Calculated properties

- PtSi [P63mc]: PBE (remark: doubtful: it includes the strain energy of another functional's geometry) formation enthalpy -0.35 eV/atom [measured: PtSi (Pnma): formation enthalpy = -120 kJ/mol (298.15 K)]
- CdZnGe2O6 [R3]: PBEsol (remark: doubtful) orientationally averaged effective hole mass (harmonic average) 2.493 m0
- PdCo [P-6m2], constrained to the CoCu lattice: PW91 near-Fermi-level density of states (DOS, window half-width ≈ 0.2 eV) 0.901 states/eV per atom, average electron speed at the Fermi level 4.018 10⁵ m/s, spin polarisation of the electronic states near the Fermi level -62.99 %, maximum spin magnetic moment on a single atom 1.854 Bohr magnetons [measured: unstrained PdCo (phase not stated): ordered moment = 2 μB (for Co, neutron diffraction)]
- Li2SrSi2 [I4/mmm]: PET-OMat-S (machine-learned potential) (remark: without LO-TO splitting) highest phonon wavenumber at q = 0 (without LO–TO splitting) 431 cm⁻¹
- NaBiSeTe [R3m]: HSE06@PBE calculated E_g 1.66 eV
- Zn8S4Se3Te [P3m1]: Stillinger-Weber (force field) (remark: without LO-TO splitting) highest phonon wavenumber at q = 0 (without LO–TO splitting) 452 cm⁻¹
- W6GaAl [Pm-3], -1.2% uniaxial strain along [110]: PET-MAD-S 1.6 (machine-learned potential) energy relative to the unstrained structure 1.987 meV per atom, uniaxial tensile stress (negative in compression) -3.509 GPa
- ordered Zr0.5Ti0.5O2 [P-4m2], pressure: 20 GPa: r2SCAN calculated E_g 2.87 eV [measured: Zr0.5Ti0.5O2 (alloy, Pbcn) at ambient pressure: band gap = 3.65 eV (diffuse reflectance at room temperature)]
- Ta2Zn2Co2O9 [P-3c1]: PBE+U cell volume per atom 11.3 Å^3/atom
- Al2ScN3 [P63mc], [1-100]–[11-20] shear strain: +2.25%: r2SCAN calculated minimum vertical band gap 3.619 eV
- W2CdZnO8 [P2]: HSE06@PBE calculated E_g 4.73 eV
- β-MgAgSb: r2SCAN near-Fermi-level density of states (DOS, window half-width ≈ 0.2 eV) 0.267 states/eV per atom
- LaKSiS4 [P21/m], biaxially strained by -1.2% in the (001) plane: PBEsol (remark: doubtful) orientationally averaged effective hole mass (harmonic average) 0.591 m0
- Ni2Co2SiGe [P3m1], pressure: 2.5 GPa: PBEsol cell volume per atom 10.7 Å^3/atom
- TiBa3O5 [I4/mcm], pressure: 4 GPa: PET-OMAD-S (machine-learned potential) cell volume per atom 16.4 Å^3/atom
- ordered Sn0.25Si0.25Ge0.5 [P-4m2]: PBE formation enthalpy 0.09 eV/atom
- Sn3CdO4 [Cm]: r2SCAN0 calculated minimum vertical band gap 2.389 eV
- 2H-CuInO2 [P63/mmc], +3.6% shear strain between [11-20] and [0001]: PET-OMAD-S (machine-learned potential) (remark: without LO-TO splitting) highest phonon wavenumber at q = 0 (without LO–TO splitting) 706 cm⁻¹ [measured: unstrained CuInO2 (3-layer polytype, R-3m): highest zone-centre phonon = 678 cm⁻¹ (powder, Raman)]
- Pt4Fe3Mn [I4/mmm]: PBE (remark: not the ground state) near-Fermi-level density of states (DOS, window half-width ≈ 0.2 eV) 0.908 states/eV per atom, spin polarisation of the electronic states near the Fermi level -37.83 %, maximum spin magnetic moment on a single atom 3.441 Bohr magnetons
- zirconium(IV) selenide (ZrSe2), atomically thin sheet: PBE0@PBE calculated E_g 1.89 eV
- ordered Hg0.25Zn0.75Te [P3m1]: LDA (VWN) calculated E_g 0.15 eV
- VWHf2O8 [Cmmm]: PBEsol near-Fermi-level density of states (DOS, window half-width ≈ 0.4 eV) 0.496 states/eV per atom, spin polarisation of the electronic states near the Fermi level 58.77 %, maximum spin magnetic moment on a single atom 1.691 Bohr magnetons
- CuRh [Pmma], under uniaxial strain of +2.4% in the [010] direction, other dimensions fixed: PBE mean nearest-neighbour distance 2.617 Å, min. Cu–1NN distance 2.610 Å, longest Cu–neighbour distance in the first coordination sphere 2.750 Å
- delta-CuTi, +3.6% strain applied along the [100] axis: PBEsol average electron speed at the Fermi level 4.027 10⁵ m/s, energy relative to the unstrained structure -0.456 meV per atom, uniaxial tensile stress (negative in compression) 0.424 GPa